DFT results

Formula, Space group, Functional, Remark, Result, lab value
F₈GdNaPd₂, #97, r2SCAN, -, calculated energy band gap 1.41 eV, -
Ba₂Si₃, #63, r2SCAN, -, "root mean square Fermi velocity 4.85 10⁵ m/s; ωp,a 2.17 eV; b-axis plasma energy ħω_p 1.14 eV; plasma frequency ωp along c 4.56 eV", -
FeO₆V₂, #15, Boltzmann equation in r2SCAN+U, -, "proportion of κ_lat due to intermode phonon tunnelling at 300 K (Boltzmann transport, r²SCAN+U) 22.43 %; r2SCAN+U BTE mode-averaged phonon linewidth normalized by frequency at 300 K 4.23 %", -
two-layer pseudowollastonite (calcium metasilicate), -, HSE06, -, volume per atom 13.3 A^3/atom, volume = 13.27 Å³/atom (diffraction)
Dy₂PbS₄, #62, HSE06, 4f levels left out, calculated minimum direct energy gap 2.99 eV; calculated band gap with SOC 2.64 eV, -
Bi2SeS2, R-3m, HSE06+D3, -, net magnetic moment μ 0.00 Bohr magnetons per atom, -
AgGaMgTe₃, #8, r2SCAN, -, net magnetic moment μ 0.00 Bohr magnetons per atom, -
HfSiV, #129, "the Boltzmann equation for a metal (on r2SCAN's electron-phonon coupling, with PBEsol's spin-orbit correction)", -, "r2SCAN electron mean free path at 300 K, including any spin-orbit correction 11.5 nm; r2SCAN electron-phonon resistivity at 300 K, SOC-corrected where applicable 15.45 μΩ-cm; r2SCAN resistivity of a square wire of width 8 nm at 300 K, including any spin-orbit correction 31.3 μΩ-cm; Drude relaxation time at 300 K (r2SCAN, with any spin-orbit correction) 22.7 fs; maximum-to-minimum directional resistivity ratio 2.33; e-ph-limited resistivity at 300 K, minimised over current direction 12.51 μΩ-cm", -
Co₂Ge (dicobalt germanide), #62, PBEsol, -, ΔHf -0.21 eV/atom, -
HgGeS, Pmmn, "r2SCAN+rVV10, from the Fermi surface", -, average plasma frequency 1.14 eV, -
Rb2AuCd, R3m, vdW-DF3-opt2, -, density 4.46 g/cc; energy above the lowest-energy combination of other phases 11 meV/atom; N(EF) 0.57 per eV per atom, -
K₂GeF₆ (potassium hexafluorogermanate), #164, HSE06, -, calculated minimum direct energy gap 8.65 eV; density 3.32 g/cc; energy above the lowest-energy combination of other phases -57 meV/atom, density = 3.32 g/cm³